Simulation summary

Compound & Space group & System & Theory & Remark & Highest Γ-point phonon frequency [cm^-1] & experiment \\
\hline
Ti2S2SeTe & P3m1 & lattice parameters set to Hf2S2SeTe values & r2SCAN+D3(BJ) & without LO-TO splitting & 306 & - \\
NiRh2ScB & P4/mmm & +3% biaxial strain parallel to (110), zero out-of-plane strain & r2SCAN & without LO-TO splitting & 518 & - \\
stannite HgCu2SiTe4 & I-42m & (110) plane strained biaxially by +1% & PBEsol & without LO-TO splitting & 342 & - \\
Be2SSe & I-42d & - & r2SCAN & without LO-TO splitting & 635 & - \\
B2 rhodium aluminide & - & -3% biaxial strain parallel to (110), zero out-of-plane strain & CHGNet 0.3.0 (machine-learned potential) & without LO-TO splitting & 231 & - \\
Ta2AgPdAl2 & C2/m & on the lattice of Ta2CuPdAl2 & EAM (force field) & doubtful: it relaxed to a cell whose proportions differ from the given one's by over 8%; without LO-TO splitting & 455 & - \\
PbCaAg2Br6 & R3 & - & r2SCAN & without LO-TO splitting & 179 & - \\
PtAs2O2 & R-3m & at 3 GPa & LDA & without LO-TO splitting & 592 & - \\
Ga2InAl2As5 & Cm & (010) plane strained biaxially by +1.2% & PBEsol & without LO-TO splitting & 348 & - \\
WInAlO6 & P312 & (10-10) plane strained biaxially by +1% & r2SCAN & without LO-TO splitting & 836 & - \\
Mg4Te3O & P-43m & - & r2SCAN & without LO-TO splitting & 387 & - \\
wurtzite zinc telluride & - & - & MACE-MPA-0 (machine-learned potential) & without LO-TO splitting & 167 & ZnTe (F-43m): highest zone-centre phonon 176.8 cm⁻¹ (inelastic neutron scattering at room temperature) \\